In2YCsBr6 (R3), in the CsLaIn2Br6 lattice; hybrid DFT (HSE06); minimum optical phonon frequency ω_min at the Γ point (imaginary modes negative): 26.97 cm^-1
Au, +3% axial strain in the [001] direction; EAM (force field); volume: 16.9 A^3/atom; vs lab value: unstrained Au (Fm-3m): volume 16.96 Å³/atom (diffraction)
Rb2Ra2S3 (C2/m); r²SCAN+D4; calculated E_gap: 1.98 eV
PbS (R-3m), in the HgS lattice; rVV10; average nearest-neighbor distance: 2.938 Å; average nearest-neighbor distance at the 2-coordinate Pb site: 2.938 Å
ordered Si0.5Ge0.5 (Amm2), +4.5% [100]/[001] shear strain; Tersoff (force field); E_strained − E_unstrained: 9.246 meV atom⁻¹; shearing stress: 3.077 GPa
InScMgSi (Pmmm); DFT (PBEsol); density of states within about 0.2 eV of the Fermi energy: 0.481 states/eV per atom; avg. Fermi velocity vF: 5.837 10⁵ m/s; Voigt–Reuss–Hill shear modulus: 36.93 GPa; Young's modulus (Voigt–Reuss–Hill average): 94.56 GPa; Drude plasma energy ħω_p averaged over directions: 5.916 eV; bulk resistivity × MFP, directional mean: 10.66 10⁻¹⁶ Ω m²
CuTlTe2 (I-42d), -1.5% biaxial strain in the (001) plane; DFT (r2SCAN); length of lattice vector a: 6.212 Å; c lattice constant: 12.88 Å; calculated density: 6.988 g/cm3; average nearest-neighbor distance: 2.651 Å; minimum first-shell distance around Te: 2.568 Å; distance from Te to its farthest first-shell neighbor: 2.568 Å
MgFe2Y3 (P4/mmm); DFT (PBEsol); elastic stiffness c13: 40.04 GPa; elastic stiffness c33: 64.69 GPa; elastic stiffness c44: 26.58 GPa; largest local spin magnetic moment μ_spin: 1.741 Bohr magnetons; Poisson's ratio νH in the Hill approximation: 0.310; polycrystalline longitudinal elastic wave velocity vl: 4.027 km s⁻¹
Cs3RbAu2P2 (Pm); DFT (PBEsol) (remark: doubtful); ε(0): 15.2
P2Te3 (C2/m); PET-MAD-S 1.6+D3(BJ) (machine-learned potential); Voigt–Reuss–Hill shear modulus: 18.90 GPa; Young's modulus (Voigt–Reuss–Hill average): 45.08 GPa; highest Γ-point phonon frequency of the simulation cell: 301.9 cm^-1; Poisson's ratio νH in the Hill approximation: 0.193
Ag2MgBa3 (P4/mmm); DFT (r2SCAN); ΔEf: -0.16 eV atom⁻¹
ordered MgS0.8Te0.2 (I-4m2); SevenNet-0 (machine-learned potential); Voigt–Reuss–Hill shear modulus: 16.37 GPa; Young's modulus (Voigt–Reuss–Hill average): 43.84 GPa; elastic stiffness c11: 73.81 GPa; elastic stiffness c12: 24.60 GPa; elastic stiffness c13: 37.67 GPa; elastic stiffness c33: 61.08 GPa